[DFT-PBEsol] tetragonal intermetallic MgCeSn (I4/mmm, #139): single-crystal elastic constant C13 = 23.05 GPa, single-crystal elastic constant C33 = 118.5 GPa, single-crystal elastic constant C44 = 23.30 GPa, largest local magnetic moment (spin contribution) = 0.745 μ_B, Poisson's ratio (Voigt–Reuss–Hill average) = 0.247, speed of sound (longitudinal, polycrystalline) = 4.130 km s⁻¹; vs lab value: MgCeSn (Pnma): ordered moment = 1.45 μB (for Ce, 2 K, neutron powder diffraction)
[DFT-PBEsol] chalcopyrite beryllium silicon nitride, at 5 GPa: V/N = 8.2 A^3/atom; vs lab value: BeSiN2 (Pna21) at ambient pressure: volume = 8.36 Å³/atom (diffraction)
[HSE06+D3] monoclinic Be2Br3I (Cm, #8), on the lattice of Be2Cl3I: mean nearest-neighbor separation = 2.204 angstrom, mean bond length between the Br site and its 2 nearest neighbours = 2.167 angstrom
[DFT-PBEsol] rhombohedral rubidium germyl (R3m, #160) (remark: without LO-TO splitting): maximum zone-center phonon frequency (no LO-TO splitting) = 1605 1/cm
[PET-MAD-S 1.6 (machine-learned potential)] tetragonal AlInCuLiTe4 (I-4, #82), +3% uniaxial strain along [110]: V/N = 30.3 A^3/atom
[B3LYP] monoclinic CoCaS2O8 (C2/m, #12): total magnetic moment per atom = 0.25 μ_B/atom
[DFT (LDA)] tetragonal cesium mercury telluride Cs2HgTe2 (I4/mmm, #139): median optical transition energy = 4.177 eV, hole effective mass (harmonic mean over directions) = 0.699 mₑ
[HSE12s] tetragonal Mo5Ge2Si3 (P4/mmm, #123): DOS near EF (about ±0.2 eV) = 0.857 states/eV per atom
[DFT-HSE06] rhombohedral calcium zinc bromide CaZnBr2 (R-3m, #166): V/N = 45.8 A^3/atom
[DFT-HSE06] monoclinic Cu2Ge4Sb5As (Cm, #8): V/N = 26.7 A^3/atom
[DFT-PBEsol] orthorhombic ruthenium zirconium nitride Ru2ZrN (Cmmm, #65) (remark: doubtful): Fermi velocity averaged over the Fermi surface = 3.680 10⁵ m/s
[EAM (force field)] hexagonal intermetallic Ti5Ta (P-62m, #189): frequency of the lowest Γ-point optical mode (negative values denote imaginary frequencies) = 92.96 1/cm